Calculated properties

1. ZnGeTe2 [R3m]: LDA (VWN) calculated smallest direct gap 1.205 eV
2. cubic MgZnGa [F-43m]: r2SCAN+rVV10 near-Fermi-level density of states (DOS, window half-width ≈ 0.2 eV) 0.313 states/eV per atom, ⟨vF⟩ 10.75 10⁵ m/s
3. tetragonal Ba5Bi2OS [P4/mmm]: MACE-MPA-0 (machine-learned potential) (remark: without LO-TO splitting) highest optical phonon frequency at Γ 234 cm⁻¹
4. Ni3Ge [P63/mmc], +1.2% uniaxial strain along [1-100]: r²SCAN atomic volume 11.1 Å³/atom
5. triclinic BaAl2SiSe6 [P1], +2.4% (010) biaxial strain: HSE calculated smallest direct gap 3.507 eV, strain energy per atom 4.785 meV atom⁻¹, mean in-plane normal stress in the tension-positive convention 1.127 GPa
6. ScInAlN3 [P3m1], at 8 GPa: r²SCAN ΔV/V0 -3.342 %
7. triclinic C2ClNO [P-1], under 6 GPa pressure: vdW-DF-cx atomic volume 12.6 Å³/atom
8. Cu4Sn [I4/m], +1.6% biaxial strain in the (001) plane: GGA-PBEsol (remark: doubtful) strain energy per atom 1.743 meV atom⁻¹
9. rhombohedral HIrSSe [R3m]: r²SCAN orientationally averaged effective hole mass (harmonic average) 1.062 m_e
10. tetragonal MgSe [P42/mnm]: GGA-PBEsol (remark: without LO-TO splitting) highest optical phonon frequency at Γ 310 cm⁻¹
11. tetragonal ordered Mg0.5Cd0.5S [I-42d]: r²SCAN crystal density 3.480 g/cm³, nearest-neighbor distance averaged over all atoms 2.473 Å, lattice parameter a 5.763 Å, c-axis lattice parameter 11.54 Å, S-site bond length averaged over the 4 nearest neighbours 2.498 Å
12. tetragonal CsKSe [P4/nmm]: sX-LDA electron effective mass m* 0.27 m_e
13. SrMg4Ge3 [P4/mmm]: r²SCAN enthalpy of formation -0.46 eV atom⁻¹
14. tetragonal TiGeO4 [I-4m2], -2% (001) biaxial strain: rigid-ion Morse (force field) strain energy per atom 9.467 meV atom⁻¹, mean in-plane normal stress in the tension-positive convention -7.037 GPa
15. MnF3 [Pm-3m]: optB88-vdW atomic volume 14.1 Å³/atom; vs experiment: MnF3 (C2/c): volume 12.55 Å³/atom (diffraction)
16. alpha-RbN3: r2SCAN+D3(BJ) enthalpy of formation -0.23 eV atom⁻¹; vs experiment: formation enthalpy -0.29 kJ/mol
17. rhombohedral ordered AlP0.75As0.25 [R-3m]: r²SCAN B0 103 GPa
18. tetragonal Ba4Mg [I4/m]: PET-OMat-S (machine-learned potential) enthalpy of formation -0.01 eV atom⁻¹
19. NaCrTiS4 [Cm]: TPSSh maximum site-projected spin moment 2.921 μ_B
20. monoclinic ordered Sr0.75Ca0.25O2 [P2]: GGA-PBEsol polycrystalline shear wave velocity 2.881 km/s, Debye temperature ΘD from the average sound velocity 396.4 K
21. monoclinic HfPtSn2S8 [C2/m]: r2SCAN+D3(BJ)-ATM+SOC calculated smallest direct gap 1.143 eV
22. orthorhombic BaCaZnSb2 [Cmc21]: HSE calculated smallest direct gap 0.814 eV
23. tetragonal AuBGeO4 [I-4]: r2SCAN0 calculated smallest direct gap 3.504 eV
24. orthorhombic MgAgZn2 [Cmmm]: HSE calculated E_gap 0.00 eV
25. Zn2Sn2As3Sb [C2]: SG4 isotropic shear modulus μ (Hill approximation) 28.12 GPa, aggregate Young's modulus Y (VRH) 72.58 GPa, Poisson's ratio (Hill) 0.290, speed of sound (longitudinal, polycrystalline) 4.112 km/s, polycrystalline shear wave velocity 2.235 km/s, Debye temperature ΘD from the average sound velocity 249.5 K
26. rhombohedral ordered Ta1.5Nb1.5Pt [R32]: GGA-PBEsol lowest zone-centre optic mode frequency (negative when imaginary) 71.08 cm⁻¹
27. Ti2MoSi2 [C2/m]: PET-MAD-S 1.6 (machine-learned potential) (remark: doubtful: it relaxed to a cell whose proportions differ from the given one's by over 8%) enthalpy of formation -0.38 eV atom⁻¹
28. MgHgZn2Te4 [P3m1], -3% biaxial strain in the (0001) plane: WC calculated smallest direct gap 0.317 eV
29. tetragonal FeCuN [P4/nmm], under 4 GPa pressure: r²SCAN (remark: without LO-TO splitting) highest optical phonon frequency at Γ 546 cm⁻¹
30. trigonal BaLaNi2Bi2 [P-3m1]: HSE near-Fermi-level density of states (DOS, window half-width ≈ 0.2 eV) 0.305 states/eV per atom
31. trigonal HfPtSSe3 [P3m1], +1.5% (0001) biaxial strain: r2SCAN+D3(BJ) atomic volume 23.3 Å³/atom
32. trigonal SnGe2 [P-3m1], -1% (0001) biaxial strain: r²SCAN near-Fermi-level density of states (DOS, window half-width ≈ 0.2 eV) 0.030 states/eV per atom, strain energy per atom 2.354 meV atom⁻¹, mean in-plane normal stress in the tension-positive convention -1.435 GPa